Computed values

Formula, Space group, Case, Method, Atomic volume [Å3/atom], experimental value
LuCu4Ga, Cmmm, -, r2SCAN+SOC, 15, -
SrRuO3, I4/mcm, -1% biaxial strain in the (110) plane, HSE06 hybrid DFT, 12, unstrained SrRuO3 (Pnma): volume = 12.08 Å³/atom (diffraction)
KTlH2F4, I422, -, DFT (PBEsol), 14, -
Cd3Pb2STe4, R3m, -, HSE06 hybrid DFT, 37, -
ZrS2, R-3m, -, HSE06+D3(BJ), 22, -
stannite Cu2CdSiTe4, -, "biaxial ε∥ = +1%, (110) plane", r2SCAN+D3(BJ)-ATM, 28, -
HfTaB4, Pmmm, -, r2SCAN+SOC, 9, -
antiperovskite Sc3InC, Pm-3m, -, DFT-LDA, 18, -
BaCdCu, P-6m2, -, PET-OMat-S (machine-learned potential), 30, -
ZrAgAl, Amm2, -, HSE06 hybrid DFT, 19, -
CaZn3SSe3, P3m1, -, r2SCAN+D4, 24, -
Ba2SrSc, F-43m, -, LAK, 49, -
BaPtO3, Cmcm, -, DFT (PBEsol), 13, -
Mg2AlSn, I4/mmm, -, SCAN+rVV10, 21, -
ZnMoN2, P63/mmc, -0.5% biaxial strain in the (0001) plane, r2SCAN meta-GGA, 10, -
ThTl2F6, P-62m, -, SCAN+rVV10, 17, -